Calculated properties

r2SCAN, at 300 K with vibrations run on wurtzite MgS finished: r2SCAN volume at 300 K including vibrational effects = 22.87 Å³/atom [expt.: MgS (Fm-3m): volume = 17.61 Å³/atom (diffraction)]
r2SCAN+rVV10, at 300 K with vibrations run on hexagonal K₃BaSbTe (P-6m2, #187) finished: r2SCAN volume at 300 K including vibrational effects = 38.68 Å³/atom
r2SCAN, at 300 K with vibrations run on rhombohedral Ba₃Ho₄O₉ (R-3c, #167) finished: r2SCAN volume at 300 K including vibrational effects = 16.90 Å³/atom [expt.: Ba3Ho4O9 (R3): volume = 16.86 Å³/atom (diffraction)]
r2SCAN, at 300 K with vibrations run on orthorhombic LuFe₂B₆ (Immm, #71) finished: r2SCAN volume at 300 K including vibrational effects = 8.80 Å³/atom
r2SCAN, at 300 K with vibrations run on monoclinic NdCo₂B₂ (P2₁/c, #14) finished: r2SCAN volume at 300 K including vibrational effects = 12.59 Å³/atom [expt.: NdCo2B2 (P-1): volume = 12.69 Å³/atom (300 K, diffraction)]
r2SCAN, at 300 K with vibrations run on antifluorite Na₂S (Fm-3m, #225) finished: r2SCAN volume at 300 K including vibrational effects = 23.59 Å³/atom [expt.: volume = 23.39 Å³/atom (diffraction)]
r2SCAN+rVV10, at 300 K with vibrations run on rocksalt NbC finished: r2SCAN volume at 300 K including vibrational effects = 11.30 Å³/atom [expt.: volume = 11.16 Å³/atom (diffraction)]
r2SCAN, at 300 K with vibrations run on inverse perovskite Sc₃AlN finished: r2SCAN volume at 300 K including vibrational effects = 17.25 Å³/atom
r2SCAN, at 300 K with vibrations run on hexagonal Ag₇Sn (P-6m2, #187) finished: r2SCAN volume at 300 K including vibrational effects = 18.37 Å³/atom
r2SCAN, at 300 K with vibrations run on orthorhombic SrZn₂Ge₂O₇ (Cmcm, #63) finished: r2SCAN volume at 300 K including vibrational effects = 14.47 Å³/atom
r2SCAN, at 300 K with vibrations run on triclinic Ni₇CuP₁₆ (P-1, #2) finished: r2SCAN volume at 300 K including vibrational effects = 14.92 Å³/atom
r2SCAN+rVV10, at 300 K with vibrations run on tetragonal Na₂CdSnS₄ (I-42m, #121) finished: r2SCAN volume at 300 K including vibrational effects = 22.58 Å³/atom
r2SCAN, at 300 K with vibrations run on orthorhombic SrZnO₂ (Pnma, #62) finished: r2SCAN volume at 300 K including vibrational effects = 13.94 Å³/atom [expt.: volume = 13.90 Å³/atom (diffraction)]
r2SCAN, at 300 K with vibrations run on cubic Ca₂RhH₆ (Fm-3m, #225) finished: r2SCAN volume at 300 K including vibrational effects = 10.69 Å³/atom
r2SCAN, at 300 K with vibrations run on triclinic Li₅NdB₁₆O₂₈ (P1, #1) finished: r2SCAN volume at 300 K including vibrational effects = 9.67 Å³/atom
r2SCAN, at 300 K with vibrations run on ThPaC2 (R-3m) finished: r2SCAN volume at 300 K including vibrational effects = 17.95 Å³/atom
r2SCAN, at 300 K with vibrations run on DyPdGa (Pnma) finished: r2SCAN volume at 300 K including vibrational effects = 19.62 Å³/atom
r2SCAN+rVV10, at 300 K with vibrations run on NaAgTe (P4/nmm) finished: r2SCAN volume at 300 K including vibrational effects = 25.78 Å³/atom
r2SCAN, at 300 K with vibrations run on cubic Ca₃LuPd₄ (Im-3m, #229) finished: r2SCAN volume at 300 K including vibrational effects = 21.29 Å³/atom
r2SCAN, at 300 K with vibrations run on orthorhombic NbNiB₂ (Pnma, #62) finished: r2SCAN volume at 300 K including vibrational effects = 9.65 Å³/atom
r2SCAN, at 300 K with vibrations run on hexagonal TmZn₅ (P6/mmm, #191) finished: r2SCAN volume at 300 K including vibrational effects = 16.45 Å³/atom
r2SCAN, at 300 K with vibrations run on HoPd2Pb (Fm-3m) finished: r2SCAN volume at 300 K including vibrational effects = 20.11 Å³/atom
r2SCAN+rVV10, at 300 K with vibrations run on tetragonal CsLiCl₂ (P4/nmm, #129) finished: r2SCAN volume at 300 K including vibrational effects = 28.72 Å³/atom
r2SCAN, at 300 K with vibrations run on tetragonal Th₃Si₂ (P4/mbm, #127) finished: r2SCAN volume at 300 K including vibrational effects = 25.93 Å³/atom [expt.: volume = 25.50 Å³/atom (diffraction)]